Simulation summary

At the PET-MAD-S 1.6 (machine-learned potential) level, tetragonal Ir$_6$SiGe in I$\bar{4}$2m, No. 121 shows a frequency of the lowest Γ-point optical mode (negative values denote imaginary frequencies) of 45.23 cm⁻¹.

At the r2SCAN+D3(BJ) level, trigonal HfTi$_2$S$_5$Se in P3m1, No. 156 shows a formation energy from the elements of -1.6 eV atom⁻¹.

At the r2SCAN meta-GGA level, Be2SnZn2Se5 in Imm2 shows a volume of 22 Å³ per atom.

At the r2SCAN meta-GGA level, gamma-TiCu in P4/nmm (-3% biaxial strain in the (110) plane) shows a volume of 14 Å³ per atom. Experiment gives unstrained TiCu (P4/nmm) a volume of 14.22 Å³/atom (diffraction).

According to MACE-MPA-0 (machine-learned potential), cubic Ti$_3$Cu in Fm$\bar{3}$m, No. 225 has a bulk elastic modulus of 102 GPa.

According to DFT (PBEsol), LiRhTe2 in R-3m has a frequency of the lowest Γ-point optical mode (negative values denote imaginary frequencies) of 124.2 cm⁻¹.

According to TM, rutile HfO$_2$ (ε$_{biax}$ = -2% in the (001) plane) has a volume of 12 Å³ per atom. In the lab, unstrained HfO2 (P21/c) shows a volume of 11.53 Å³/atom (diffraction).

At the PBEsol+SOC level, cubic HfPdAgCd in F$\bar{4}$3m, No. 216 shows a D(E) averaged from about 0.2 eV below to about 0.2 eV above E$_F$ of 0.612 states/eV per atom and a mean Fermi speed of 4.600 10⁵ m/s.